| Crystal | Symmetry | System | measured | Theory | Remark | Result |
|---|---|---|---|---|---|---|
| VMnFeSn | F-43m | - | - | PBEsol | - | lowest optical phonon at the zone centre (negative if imaginary) 163.0 cm⁻¹ |
| PSeBr | R3m, no. 160 | - | - | HSE06+D3(BJ) | without LO-TO splitting | highest zone-center phonon 394 cm-1 |
| LiBa<sub>4</sub>CuC<sub>2</sub>O<sub>10</sub> | I-42m, no. 121 | uniaxial [100] strain of -0.75% | - | r2SCAN | without LO-TO splitting | highest zone-center phonon 1461 cm-1 |
| TaIrGa<sub>5</sub> | P4/mmm, no. 123 | - | - | BEEF-vdW | doubtful | density of states within about 0.2 eV of the Fermi level 0.453 states/eV per atom |
| In<sub>3</sub>Ga<sub>2</sub>AlP<sub>6</sub> | Pmm2, no. 25 | - | - | PBEsol | - | longitudinal speed of sound in a polycrystal 5.489 km/s; transverse speed of sound in a polycrystal 3.048 km/s; elastic Debye temperature 357.0 K |
| ordered In<sub>0.75</sub>Ga<sub>0.25</sub>Se | R3m, no. 160 | +3% biaxial strain parallel to (0001), zero out-of-plane strain | - | rVV10 | without LO-TO splitting | highest zone-center phonon 226 cm-1 |
| Sc2ZrPd3 | P4/mmm | - | - | vdW-DF-C09 | doubtful: it includes the strain energy of another functional's geometry | formation energy -0.82 eV/atom |
| Al<sub>5</sub>P<sub>3</sub>Se<sub>3</sub> | Pmm2, no. 25 | - | - | HSEsol | - | volume 22.1 Å³/atom |
| Zn<sub>3</sub>WN<sub>4</sub> | I-42m, no. 121 | - | - | r2SCAN | - | lattice constant a 4.623 Å; lattice constant c 9.129 Å; density 7.420 g/cm³; mean distance to the nearest neighbour 1.937 Å |
| Hf<sub>2</sub>PtSe<sub>3</sub>STe<sub>2</sub> | Cm, no. 8 | +1% (001) biaxial strain | - | r2SCAN+D3(BJ) | - | volume 25.6 Å³/atom |
| WNb | P42/mmc | - | - | r2SCAN+SOC | - | volume 17.1 Å³/atom |
| Ir<sub>2</sub>CoNi | C2/m, no. 12 | - | - | PBEsol | - | density of states within about 0.2 eV of the Fermi level 1.364 states/eV per atom; mean Fermi velocity 3.278 10⁵ m/s; spin polarisation near the Fermi level -12.65 %; largest spin moment on one atom 1.519 μB |
| NaBO2 | I-42d | - | - | PBEsol | doubtful | hole mass (harmonic mean over directions) 1.715 m_e |
| LuCo<sub>4</sub>Au | F-43m, no. 216 | - | - | mBEEF | - | volume 13.8 Å³/atom |
| ScNaSSe | R3m, no. 160 | - | - | PET-MAD-S 1.6 (machine-learned potential) | - | lowest optical phonon at the zone centre (negative if imaginary) 97.39 cm⁻¹ |
| Sc<sub>4</sub>AsSbPBi | P2/m, no. 10 | - | - | r2SCAN | - | density of states within about 0.4 eV of the Fermi level 0.141 states/eV per atom; highest zone-centre vibration of the computed cell 295.4 cm⁻¹; energy of mixing from Sc4AsSb2Bi and Sc4AsP2Bi in the P2/m structure 74.76 meV/atom |
| Pd<sub>6</sub>AgAu<sub>3</sub>Sb<sub>2</sub> | Cm, no. 8 | - | - | PBEsol | - | density of states within about 0.4 eV of the Fermi level 0.430 states/eV per atom; shear modulus (Hill average) 31.86 GPa; Young's modulus (Hill average) 89.69 GPa; Poisson's ratio (Hill average) 0.408; longitudinal speed of sound in a polycrystal 3.907 km/s; transverse speed of sound in a polycrystal 1.543 km/s |
| Sn<sub>5</sub>Ge<sub>4</sub>C<sub>3</sub> | Cm, no. 8 | - | - | PBEsol | - | volume 20.2 Å³/atom |
| L10 iron platinum | P4/mmm, no. 123 | uniaxial [100] strain of +3% | - | PBEsol | without LO-TO splitting | highest zone-center phonon 236 cm-1 |
| La<sub>4</sub>Ti<sub>3</sub>O<sub>12</sub> | R-3, no. 148 | +2.4% biaxial strain parallel to (11-20), zero out-of-plane strain | unstrained La4Ti3O12 (R-3): band gap 3.95 eV (powder, diffuse reflectance onset) | r2SCAN+rVV10+SOC | - | theoretical band gap 3.38 eV |
| δ′-niobium mononitride | P6<sub>3</sub>/mmc, no. 194 | uniaxial [1-100] strain of +0.75% | unstrained NbN (P63/mmc): volume 10.55 Å³/atom (diffraction) | CHGNet 0.3.0 (machine-learned potential) | - | volume 10.9 Å³/atom |
| L10 VPt | - | - | - | PBEsol | doubtful: the average over energy may be far from the value at the Fermi level itself, and can even change the other way | density of states within about 0.2 eV of the Fermi level 0.676 states/eV per atom |
| Rh<sub>7</sub>Al | Fm-3m, no. 225 | - | - | PBEsol+DMFT | - | largest lasting moment of a d shell in the paramagnet 0.116 μB; largest instantaneous moment of a d shell 1.344 μB; mass enhancement of the quasiparticles 1.205 |
| ZrReSn<sub>2</sub>S<sub>8</sub> | C2/m, no. 12 | - | - | r2SCAN | - | volume 23.2 Å³/atom |
| In3Ga3Sb2As4 | Cm | - | - | PBEsol | - | theoretical band gap 0.00 eV |
| Lu<sub>5</sub>YO<sub>9</sub> | P31m, no. 157 | - | - | LDA | doubtful: it includes the strain energy of another functional's geometry | formation energy -3.83 eV/atom |
| BaBi<sub>2</sub>O<sub>4</sub> | C2/m, no. 12 | -1.2% (100) biaxial strain | - | PET-OMAD-S+D3(BJ) (machine-learned potential) | - | lowest optical phonon at the zone centre (negative if imaginary) 42.14 cm⁻¹ |
| Sr<sub>2</sub>BiSbO<sub>6</sub> | R-3, no. 148 | - | - | r2SCAN | without LO-TO splitting | highest zone-center phonon 684 cm-1 |
| ordered Hf<sub>0.25</sub>Zr<sub>0.75</sub>H<sub>2</sub> | I4/mmm, no. 139 | - | - | OFR2 | - | theoretical band gap 0.00 eV |
| B6AlP5As2 | R3m | - | - | PBEsol | - | density of states within about 0.4 eV of the Fermi level 0.153 states/eV per atom |
| Zr<sub>2</sub>Ta<sub>2</sub>CoIrSi<sub>4</sub> | C222, no. 21 | - | - | PBEsol+SOC | - | density of states within about 0.2 eV of the Fermi level 0.885 states/eV per atom; largest spin moment on one atom 0.853 μB; largest orbital moment on one atom, in size 0.082 μB |
| LaRh<sub>2</sub>B<sub>2</sub>O | I4/mmm, no. 139 | - | - | PET-MAD-S 1.6 (machine-learned potential) | - | lowest optical phonon at the zone centre (negative if imaginary) 99.62 cm⁻¹ |